Calculated properties

rhombohedral Hf₂Si₃C₃Sn₂ (R3m) by LDA => near-Fermi-level density of states (DOS, window half-width ≈ 0.2 eV) 0.320 states/eV per atom
In6NSb5 (P-4m2) by r²SCAN => near-Fermi-level density of states (DOS, window half-width ≈ 0.4 eV) 0.127 states/eV per atom
monoclinic InAlN₂ (Cm), +2.4% biaxial strain in the (100) plane by HSE06@PBE => theoretical bandgap energy 2.05 eV [measured: Al0.5In0.5N (alloy, wurtzite, P63mc): optical gap 2.56 eV (film, sputtered on sapphire, degenerate n-type 10^20-10^21 cm-3, Burstein-Moss shifted)]
rock-salt PbSe (Fm-3m) by GGA-PBEsol => unit cell dimension a 6.103 Å, density ρ 8.363 g/cc, average nearest-neighbor distance 3.051 Å, shortest bond length from Se to its first coordination sphere 3.051 Å, longest Se–neighbour distance in the first coordination sphere 3.051 Å [measured: a = 6.117 Å (cubic), density 8.08 g/cm³ (clausthalite, given as specific gravity, natural mineral)]
tetragonal stannic oxide (P4₂/nmc) by PET-OMat-S+D3(BJ) (machine-learned potential) (remark: doubtful: the cell is unstable against strain in DFT) => elastic stiffness coefficient c11 247.2 GPa, elastic stiffness coefficient c12 238.0 GPa, elastic stiffness coefficient c13 71.30 GPa, elastic stiffness coefficient c33 182.7 GPa, elastic stiffness coefficient c44 -16.06 GPa
trigonal Zn₂SeTe (P3m1) by PBE0 => theoretical bandgap energy 2.07 eV [measured: ZnSe0.5Te0.5 (alloy, F-43m): band gap 2.12 eV]
monoclinic PtPdSi₂ (P2₁) by GGA-PBEsol (remark: doubtful: it relaxed to a cell whose proportions differ from the given one's by over 8%) => average volume per atom 14.7 A^3/atom
Li2Be2AsSb (P-6m2) by SCAN (remark: doubtful) => hole effective mass mh* harmonically averaged over directions 0.307 m_0
cubic LAO (Pm3̄m) by r²SCAN (remark: doubtful: it includes the strain energy of another functional's geometry) => enthalpy of formation -3.68 eV atom⁻¹ [measured: LaAlO3 (perovskite, R-3c): formation enthalpy -1801.6 kJ/mol (298 K)]
cubic Cu₂NiSb (Fm3̄m) by r2SCAN+rVV10 => enthalpy of formation 0.18 eV atom⁻¹
trigonal Mg₃SbBi (P3m1), -1.6% biaxial strain in the (0001) plane by MACE-MPA-0 (machine-learned potential) => lowest Γ-point phonon frequency excluding acoustic modes (imaginary reported as negative) 56.87 1/cm
hexagonal tantalum phosphide (P6̄2m) by PW91 => theoretical bandgap energy 0.00 eV [measured: TaP (I41md): band gap 0 eV (metallic, no gap)]
monoclinic MgSn₅O₆ (Cm), at 20 GPa by PBE+D3(BJ) => average volume per atom 13.3 A^3/atom
monoclinic NaLiTaNbO₆ (C2), -1.5% uniaxial strain along [001] by LDA (remark: doubtful) => electron effective mass m* 2.82 m_0
monoclinic CuAsBr₄ (C2/m), at 1.5 GPa by PBE+D3(BJ) => average volume per atom 24.3 A^3/atom
tetragonal V₃Fe₃Co₂ (P4̄m2), +1% biaxial strain in the (001) plane by GGA-PBEsol => near-Fermi-level density of states (DOS, window half-width ≈ 0.2 eV) 0.877 states/eV per atom, spin polarization P close to the Fermi level 5.91 %, largest local spin magnetic moment μ_spin 2.282 Bohr magnetons, energy difference ΔE with respect to the unstrained lattice 2.146 meV/atom, mean in-plane stress (negative in compression) 3.160 GPa